Computed values

We ran DFT-HSE06 on neutral Va_O in ZrThBa₂O₆ (P2₁/c) (O-rich growth conditions) and found that its E_f is 6.64 eV. When LiTe (Pmmn) is calculated with r2SCAN+D4, the D_calc is 4.27 g/cm^3 and the electronic DOS g(EF) is 0.567 per eV per atom. We ran r2SCAN+rVV10 on BaSiB₂O₆(101̄4) surface (R3̄) (atoms: as cut) and found that its ionisation potential from a semi-local functional is 7.47 eV and its electron affinity (semilocal DFT) is 2.00 eV. When Al₃ErGe₃(112̄3) surface (R3̄) is calculated with DFT-r2SCAN, the work function Φ is 3.93 eV. When Ir₃Ta₂Ti₃O (P6₃/mcm) is calculated with DFT-PBEsol, the D_calc is 13.91 g/cm^3, the energy above the convex hull of competing phases is 85 meV per atom and the electronic DOS g(EF) is 0.49 per eV per atom. When Ni3Cu6Ag2Au2Al6 (I4/mmm) is calculated with DFT-r2SCAN, the net magnetization is 0.00 Bohr magnetons per atom. When ordered Na₀.₈₇₅Li₀.₁₂₅(110) surface (P4/nmm) is calculated with DFT-r2SCAN, the work function Φ is 2.70 eV. We ran RPBE on Zr₂SmN₃(101̄0) surface (P6₃mc) and found that its RPBE-calculated hydrogen adsorption energy ΔE_H* is -0.72 eV. When the (111) surface of LiAlC (F-43m) is calculated with DFT-r2SCAN (remark: may be polar), the surface energy is 1.97 J/m2. We ran DFT-HSE06 on WTi₃Sb₂O₁₂ (R3̄c) and found that its calculated minimum direct energy gap is 4.06 eV and its D_calc is 4.76 g/cm^3. We ran DFT-r2SCAN on GaAg₃Mg₂(100) surface (Cmmm) and found that its surface energy is 0.96 J/m2. We ran DFT-r2SCAN on SnZr₂ (P6₃/mmc) and found that its D_calc is 7.55 g/cm^3, its energy above the convex hull of competing phases is 30 meV per atom, its E_coh per atom is 5.41 eV per atom and its electronic DOS g(EF) is 0.24 per eV per atom. We ran DFT-r2SCAN on NbWC2 (P63/mmc) and found that its ΔEf is -0.27 eV per atom. We ran r2SCAN+rVV10 on BiPd3Te3 (P3m1) and found that its D_calc is 9.35 g/cm^3, its energy above the convex hull of competing phases is 32 meV per atom, its E_coh per atom is 3.65 eV per atom and its electronic DOS g(EF) is 0.40 per eV per atom. When MoZn2Al5 (P3) is calculated with DFT-r2SCAN, the shear modulus is 67 GPa and the E-modulus is 170 GPa. We ran r2SCAN+rVV10 on FeGeSi₃₀ (P1) and found that its net magnetization is 0.00 Bohr magnetons per atom. We ran DFT-r2SCAN on Hf7Pd35Te12 (I4/mmm) and found that its volume is 19.6 Å^3/atom. When the (2-1-11) surface of SrBi2O6 (P-31m) is calculated with DFT-r2SCAN, the surface energy is 0.82 J/m2. We ran DFT-PBEsol on C54 titanium digermanide (Fddd) and found that its volume is 15.5 Å^3/atom. In experiments on it, the volume is 15.97 Å³/atom (diffraction). We ran DFT (LDA) on V₂Mg₂C (P3̄m1) and found that its D_calc is 3.78 g/cm^3, its energy above the convex hull of competing phases is 90 meV per atom and its electronic DOS g(EF) is 0.65 per eV per atom. When wollastonite (calcium metasilicate) (P1̄) is calculated with DFT-HSE06, the ΔEf is -3.14 eV per atom. As measured, it has a formation enthalpy of -1635 kJ/mol (298 K, Kubaschewski's thermochemical tables). We ran r2SCAN+rVV10 on IrYTe₄(101) surface (Pnma) and found that its work function Φ is 5.21 eV. We ran RPBE on AuOsTa₂(001) surface (P4/nmm) (slab: large) and found that its RPBE Ead(CO) is -0.22 eV. When barium orthogermanate (C2/m) is calculated with DFT-r2SCAN, the shear modulus is 26 GPa and the E-modulus is 71 GPa.